Computed values

According to SevenNet-l3i5 (machine-learned potential), face-centered cubic thorium (started as I4/mmm) has a modulus of rigidity (Hill average) of 20.68 GPa, an E$_{VRH}$ of 55.37 GPa, a C11 of 82.12 GPa, a C12 of 44.90 GPa, a C44 of 22.18 GPa and a structural energy difference ΔE relative to the fcc phase of 0.00 meV atom⁻¹. When it is measured, the shear modulus is 28.3 GPa (fcc, 298 K), the Young's modulus is 73.1 GPa (298 K), the C11 is 77 GPa (single crystal, 298 K), the C12 is 48.9 GPa (cubic, single crystal, 300 K) and the C44 is 48.2 GPa (single crystal, 280 K).
According to DFT-PBE, ordered Ge$_{0.25}$Si$_{0.75}$ in R3m, no. 160 (+4.5% biaxial strain in the (0001) plane) has an elastic strain energy of 47.90 meV atom⁻¹ and an average in-plane normal stress (+ tensile, − compressive) of 7.371 GPa.
According to HSE06@PBE, alpha-Si3N4 in P31c (-0.5% uniaxial strain along [0001]) has a calculated band-gap energy of 6.1 eV. Experiment gives unstrained Si3N4 (P31c) an optical gap of 5.6 eV (powder, diffuse reflectance edge).
At the GFN1-xTB (tight binding) level, ordered In$_{0.375}$Ga$_{0.625}$N in Pm, no. 6 shows a modulus of rigidity (Hill average) of 41.00 GPa, an E$_{VRH}$ of 106.9 GPa, a ν (Hill average) of 0.304, a hardness (Vickers, empirical estimate) of 6.190 GPa, a speed of sound (longitudinal, polycrystalline) of 4.997 km s⁻¹ and a transverse elastic wave velocity in the polycrystal of 2.654 km s⁻¹.
At the SevenNet-0 (machine-learned potential) level, Fe2CoPt in P-6m2 shows a lowest zone-center optical phonon frequency (negative if imaginary) of 59.49 cm⁻¹.
At the HSE06@PBE level, MgCdSSe in P3m1, no. 156 shows a calculated minimum direct energy gap of 2.188 eV.
At the SevenNet-0 (machine-learned potential) level, PbFe$_2$SnO$_6$ in P4/mmm, no. 123 shows a lowest zone-center optical phonon frequency (negative if imaginary) of -172.8 cm⁻¹.
At the HSE06@PBE level, tetragonal bismuthyl bromide in P4/nmm, no. 129 (+2.4% biaxial strain in the (001) plane, other dimensions held) shows a calculated minimum direct energy gap of 3.022 eV. As measured, unstrained BiOBr (P4/nmm) has a smallest direct gap of 3.0 eV (293 K, optical absorption).
At the PET-OMAD-S (machine-learned potential) level, BaBiO2Br in I4mm (+1% uniaxial strain along [110]) shows an average volume per atom of 22 A^3/atom.
At the GW (G0W0@PBE) level, Hf$_2$ZrSiO$_8$ in I$\bar{4}$m2, no. 119 shows a calculated minimum direct energy gap of 5.959 eV.
At the DFT-PBE level, Sn$_3$N$_4$ (tin(IV) nitride) in P31c, no. 159 shows a CBM effective mass of 0.10 m₀.
At the rev-vdW-DF2 level, Ti$_2$PtSe$_2$Te$_4$ in P3m1, no. 156 (-4.5% uniaxial strain along [11-20], other dimensions held) shows a mean nearest-neighbor separation of 2.636 angstrom, a minimum distance from Se to its nearest neighbors of 2.551 angstrom and a maximum distance from Se to its first-shell neighbors of 2.596 angstrom.
At the DFT-PBEsol level, Ta3SbS10 in P4mm shows an average volume per atom of 37 A^3/atom.
At the DFT-PBEsol level, Zr3Si4C3Ge4 in R3m shows an average DOS within approximately ±0.4 eV of the Fermi level of 0.442 states/eV per atom.
According to PBEsol+D3(BJ), Pb$_3$SiGe$_4$ in P3m1, no. 156 (on the lattice of Sn3SiGe4) has an average DOS within approximately ±0.2 eV of the Fermi level of 0.133 states/eV per atom.
According to PBE+U, LaNd$_3$Cr$_4$O$_{12}$ in Pm, no. 6 has a cell length a of 5.495 angstrom, a lattice constant b of 7.825 angstrom, a c lattice constant of 5.616 angstrom and a lattice angle β of the conventional cell of 90.00 deg.